Calculated properties

In the lab, DyVO4 (I41/amd) shows an optical gap of 3.72 eV (roughly, at an unstated temperature, by diffuse reflectance, on a polycrystal). With G₀W₀@r2SCAN, we obtain for zircon-type DyVO4 (structure from r2SCAN relaxation) (remark: 4f levels left out) a computed least direct gap of 4.93 eV.
When Ag5SbS4 (Cmc21) is measured, the band gap is 1.6 eV (stephanite). Calculations on stephanite (Ag5SbS4) (structure from r2SCAN relaxation) with G₀W₀@PBE yield a computed least direct gap of 1.35 eV.
Experiment gives Li2IrO3 (C2/m) a band gap of 0.34 eV (optical conductivity onset). Calculations on Li2IrO3 (P-1) with r2SCAN yield a computed least direct gap of 0.55 eV and a computed band gap with spin-orbit coupling of 0.52 eV.
Calculations on Ag3SbS4 (Pmn21) with GW (G₀W₀@r2SCAN) yield a computed least direct gap of 1.33 eV, a computed band gap with spin-orbit coupling of 1.31 eV and a computed least direct gap with spin-orbit coupling of 1.31 eV.
In the lab, Ba3V2O8 (R-3m) shows a band gap of 3.57 eV (powder, UV-vis diffuse reflectance). With G₀W₀@r2SCAN, we obtain for gurimite (Ba3V2O8) (structure from r2SCAN relaxation) a computed least direct gap of 6.13 eV.
Calculations on Ba4Fe3O10 (Cmce) with HSE06 yield a computed least direct gap of 1.01 eV.
Calculations on IrSb3 (Im-3) with GW (G₀W₀@r2SCAN) yield a computed least direct gap of 0.51 eV, a computed band gap with spin-orbit coupling of 0.52 eV and a computed least direct gap with spin-orbit coupling of 0.52 eV.
With GW (G₀W₀@r2SCAN), we obtain for Ni2Sc2O7 (Fd-3m) a computed least direct gap of 1.65 eV.
With HSE06, we obtain for P3Te2O12 (R-3) a computed least direct gap of 1.32 eV and a computed band gap with spin-orbit coupling of 1.32 eV.
With evGW0, we obtain for KAg2SbS4 (I-42m) (on the r2SCAN+rVV10 structure) a computed least direct gap of 2.69 eV.
Experiment gives PbCu2O2 (C2/c) a band gap of 1.7 eV (powder, optical measurement). Calculations on PbCu2O2 (C2/c) (structure from r2SCAN relaxation) with G₀W₀@r2SCAN, plus r2SCAN's shift by spin-orbit coupling yield a computed least direct gap of 1.54 eV.
Calculations on kesterite-type Cu2ZnSnS4 with GW (G₀W₀@r2SCAN) yield a computed least direct gap of 1.19 eV, a computed band gap with spin-orbit coupling of 1.18 eV and a computed least direct gap with spin-orbit coupling of 1.18 eV.